Calculated properties

Formula  Symmetry  System  Method  Result  observed
Na3H3Se2S  P21/m  -  r2SCAN+rVV10  calculated band gap 3.33 eV  -
NiTi3S6  R-3  -  r2SCAN  energy of formation -1.40 eV per atom  -
monoclinic Cs2NaPO4  #11  -  HSE06  calculated band gap 6.22 eV  -
orthorhombic intermetallic Sr2Pd2Cd  #71  -  r2SCAN  volume 25.4 Å³ per atom  -
Li3(N3)Cl2  C2/m  compare: mixture  PBEsol against the same mixture  energy in PBEsol above the mixture of its competing phases 32 meV per atom  -
KBiHgSe3  Cmcm  -  r2SCAN, of the electrons alone  birefringence 0.928; refractive index 2.972  -
monoclinic intermetallic BaAu2Bi2  #11  -  PBE  density 10.62 g/cm³; energy above competing phases -28 meV/atom; cohesive energy 3.14 eV/atom; states at Fermi level 0.39 per eV per atom  -
rhombohedral Th2CP  #166  -  r2SCAN  energy of formation -1.08 eV per atom  -
rhombohedral CsNa(IO3)2  #146  -  r2SCAN  energy of formation -0.96 eV per atom  -
Bi2SiO5  Cmc21  -  DD-r2SCANH with spin-orbit coupling  excess of the least direct gap over the band gap by DD-r2SCANH 0.07 eV  -
Ba3Mg4Cd2As6  P31m  temperature: 300, bands: hse06, carriers: electrons, doping: 19  r2SCAN's bands fitted to HSE06's (with spin-orbit coupling)  band gap of the bands used, in HSE06 with spin-orbit coupling 1.50 eV  -
Cs2NaSbSe4  I-42m  -  PBEsol  energy of formation -0.81 eV per atom  -
Cs2Cd6As5  Imm2  -  r2SCAN, from the Fermi surface  mean plasma frequency 2.40 eV  -
triclinic Hg5Sn2F12 (mercury tin fluoride)  #2  -  r2SCAN+rVV10  volume 17.3 Å³ per atom  -
cubic Rb2Sn2O3 (rubidium tin oxide)  #221  -  r2SCAN+rVV10  volume 22.7 Å³ per atom  Rb2Sn2O3 (R-3m): volume 23.07 Å³/atom (diffraction)
KClO3 phase II  #160  -  HSE06  calculated band gap 6.75 eV  KClO3 (P21/m): band gap 8.0 eV (reflection and photoemission yield spectra)
PaRuGa2  Cmcm  -  r2SCAN  net moment 0.00 μB per atom  -
orthorhombic NbSF3  #44  -  HSE06  calculated band gap 3.62 eV  -
rhombohedral NaIO3  #161  -  G0W0 with spin-orbit coupling  calculated band gap 4.89 eV  -
monoclinic Ba3GeS4  #8  -  r2SCAN  calculated band gap 1.80 eV  -
orthorhombic LuS3 (lutetium sulfide)  #63  -  r2SCAN+rVV10  volume 18.7 Å³ per atom  -
rhombohedral SrMo2N2 (strontium molybdenum nitride)  #166  -  PBEsol with the coupling to phonons  Sommerfeld coefficient γ 9.12 mJ/(mol K²)  -
rhombohedral Ho3Mg2P4 (holmium magnesium phosphide)  #166  -  a learned potential, on a structure that the potential relaxed and DFT didn't  volume by a learned potential, on a structure that it relaxed and DFT didn't 20.86 Å³ per atom; formation energy by a learned potential, on a structure that it relaxed and DFT didn't -1.418 eV per atom; energy above rivals by a learned potential, on a structure that it relaxed and DFT didn't 8 meV per atom  -
monoclinic MgBeSbN3  #4  -  HSE06  calculated band gap 2.97 eV  -